Calculated properties

crystal, symmetry, system, observed, theory, atomic volume [A^3/atom]
orthorhombic Ru₃PbO₈, "Cmmm, No. 65", -, -, DFT-LDA, 11
rhombohedral SrBaO₂, "R3̄m, No. 166", -, -, DFT-LDA, 18
InAlAsBi, Pmm2, -3% biaxial strain in the (100) plane, -, RPBE, 31
tetragonal NbInBa₂O₆, "P4/mmm, No. 123", "biaxial ε∥ = +1%, (001) plane", -, SevenNet-l3i5 (machine-learned potential), 15
rhombohedral VTaCSi, "R3m, No. 160", -, -, DFT-LDA, 12
orthorhombic MgNa₂GeO₄, "Pmm2, No. 25", -, -, revPBE, 11
CdInAlO4, Imma, -, -, PET-OMat-S (machine-learned potential), 13
orthorhombic Ti₂NbO₆, "C222, No. 21", -, -, MACE-MPA-0 (machine-learned potential), 22
trigonal Mg₂AsCl, "P3m1, No. 156", "biaxial ε∥ = -2.4%, (0001) plane", -, MACE-MPA-0+D3(BJ) (machine-learned potential), 22
zinc-blende GaP, -, -, volume = 20.24 Å³/atom (diffraction), PBE+D3, 20
hawleyite (CdS), -, under an applied pressure of 8 GPa, CdS (F-43m) at ambient pressure: volume = 24.81 Å³/atom (diffraction), Stillinger-Weber (force field), 22
orthorhombic VBiN₂F₂, "Cmmm, No. 65", -, -, MACE-MPA-0 (machine-learned potential), 15
BaSrHf2O6, I-42m, -, -, GGA-PBE, 14
hexagonal La₂SSe₂, "P6̄m2, No. 187", -, -, r²SCAN, 35
hexagonal InBiLa₂O₆, "P6̄m2, No. 187", -, -, GGA-PBE, 17
YHg, Pm-3m, -, volume = 24.92 Å³/atom (diffraction), WC, 25